DFT results

Compound & Space group & System & Functional & Remark & Theoretical direct band gap [eV] & lab value \\
\hline
tetragonal ScPO$_{4}$ & #82 & (100) surface plane, 14.3 Å film & r²SCAN & - & 3.341 & - \\
cubic MgO & #225 & (110) surface plane, 11.9 Å film & HSEsol & - & 3.541 & bulk MgO (rocksalt, Fm-3m): band gap 7.77 eV (300 K) \\
monoclinic SnPtS$_{4}$ & #10 & 2D slab, 2 layers & r2SCAN+rVV10 & - & 1.578 & - \\
rhombohedral Sb$_{2}$Se$_{2}$Te & #160 & 2D slab, 2 layers & GGA-PBE & - & 0.424 & - \\
orthorhombic PbSe & #63 & 2D slab, 1 layer & GLLB-SC & - & 2.348 & bulk PbSe (rocksalt, Fm-3m): smallest direct gap 0.29 eV (300 K, direct) \\
trigonal MgHgZnS$_{3}$ & #156 & - & RPBE+U & - & 1.161 & - \\
trigonal Al$_{6}$SbAs$_{5}$ & #157 & - & GGA-PBE & - & 1.495 & - \\
rhombohedral Sn$_{3}$SSe$_{5}$ & #146 & 2D slab, 1 layer & HSE06@PBE & - & 1.869 & bulk Sn3SSe5 (alloy, P-3m1): optical gap 1.41 eV (300 K, piezoreflectance) \\
rhombohedral CdHfO$_{3}$ & #161 & - & GGA-PBEsol & - & 2.461 & - \\
Ga3AsSb2 & Cmc21 & (110) surface, 12.4 Å film & r2SCANh+D4 & - & 1.740 & - \\
trigonal In$_{2}$TeSe & #156 & 2D slab, 3 layers & HSE06@PBE & - & 1.175 & - \\
In3AlGa2P3As3 & Cm & (010) surface, 18.3 Å film & HSE06@PBE & - & 1.525 & - \\
GaSb & - & (110) slab, about 11 Å thick & GGA-PBEsol & - & 0.630 & - \\
orthorhombic Al$_{5}$P$_{2}$As$_{2}$Sb & #44 & (010) surface plane, 4.0 Å film & HSE & - & 2.074 & - \\
hexagonal NaBaP & #189 & - & HSE06@PBE & - & 1.560 & - \\
hexagonal GaTe & P63/mmc & - & rev-vdW-DF2 & doubtful: the gap is so narrow that the bands may be crossed or inverted & 0.413 & GaTe (P63/mmc): smallest direct gap 1.45 eV (film, optical transmission) \\